Calculated properties

Crystal	Symmetry	Case	Functional	Remark	Result	measured
Na5InS4	P21/m	-	LDA	-	theoretical largest eigenvalue gap in the neighborhood of the Fermi level 1.780 eV; theoretical energy separation between the highest filled and lowest empty states 1.780 eV	-
orthorhombic SrSnO3	Pnma	S substituting for O (5-fold site), 1 in 24	M08-SO	-	theoretical largest eigenvalue gap in the neighborhood of the Fermi level 5.610 eV; theoretical energy separation between the highest filled and lowest empty states 5.610 eV	undoped SrSnO3 (perovskite, Pnma): optical gap = 4.06 eV
Li2Nb2Se3S	P3m1	-	HSE06	-	theoretical largest eigenvalue gap in the neighborhood of the Fermi level 1.022 eV; theoretical energy separation between the highest filled and lowest empty states 1.022 eV	-
Sb2Se2Te	R3m	Be substituting for Sb (next to 3 Se and 3 Te), 12.5% Be	r2SCAN+rVV10	-	theoretical largest eigenvalue gap in the neighborhood of the Fermi level 0.443 eV; theoretical energy separation between the highest filled and lowest empty states 0.000 eV	-
YScN2	P-3m1	P on the N site (next to 6 Y), 1 in 24	HSE06	-	theoretical largest eigenvalue gap in the neighborhood of the Fermi level 0.578 eV; theoretical energy separation between the highest filled and lowest empty states 0.578 eV	-
CsRb3Zn2Sn2	Pm	-	GW (G0W0@r2SCAN)	-	theoretical largest eigenvalue gap in the neighborhood of the Fermi level 1.023 eV; theoretical energy separation between the highest filled and lowest empty states 1.023 eV	-
monoclinic ZrO2	P21/c	Bi substituting for Zr, 1 in 16	r2SCAN+D3(BJ)-ATM	-	theoretical largest eigenvalue gap in the neighborhood of the Fermi level 2.647 eV; theoretical energy separation between the highest filled and lowest empty states 0.347 eV	undoped ZrO2 (P21/c): band gap = 5.5 eV
AgCu2BiF8	I-4	neutral vacant Cu site (site 1 of 2), 24-atom cell	HSE06	doubtful	theoretical largest eigenvalue gap in the neighborhood of the Fermi level 2.409 eV	-
SrPb2Ti3O9	Pm	-	HSE06	-	theoretical largest eigenvalue gap in the neighborhood of the Fermi level 3.270 eV; theoretical energy separation between the highest filled and lowest empty states 3.270 eV	-
Ga3AlSeTe5	Cm	N on the Se site, 1 in 5	r2SCAN	-	theoretical largest eigenvalue gap in the neighborhood of the Fermi level 1.057 eV; theoretical energy separation between the highest filled and lowest empty states 0.000 eV	-
Ge8SSe2Te5	Pm	-	r2SCAN	-	theoretical largest eigenvalue gap in the neighborhood of the Fermi level 0.478 eV; theoretical energy separation between the highest filled and lowest empty states 0.478 eV	-
KCaCl3 (potassium calcium chloride)	Cmcm	Bi on the Ca site, 1 in 6	HSE06	-	theoretical largest eigenvalue gap in the neighborhood of the Fermi level 2.730 eV; theoretical energy separation between the highest filled and lowest empty states 1.732 eV; total spin moment per cell 1 Bohr magnetons; largest local magnetic moment (spin contribution) 0.414 Bohr magnetons	-
M-gadolinium tantalate	-	-	HISS	-	theoretical largest eigenvalue gap in the neighborhood of the Fermi level 6.366 eV; theoretical energy separation between the highest filled and lowest empty states 6.366 eV; largest local magnetic moment (spin contribution) 6.934 Bohr magnetons	-
chalcopyrite CuBSe2	-	-	HSE06	-	theoretical largest eigenvalue gap in the neighborhood of the Fermi level 2.426 eV; theoretical energy separation between the highest filled and lowest empty states 2.426 eV	-
YRhH6	R-3m	La on the Y site, 1 in 8	HISS	-	theoretical largest eigenvalue gap in the neighborhood of the Fermi level 2.483 eV; theoretical energy separation between the highest filled and lowest empty states 2.483 eV	-
Lu4V4SeO15	P1	-	HSE06	-	theoretical largest eigenvalue gap in the neighborhood of the Fermi level 2.279 eV; theoretical energy separation between the highest filled and lowest empty states 2.279 eV	-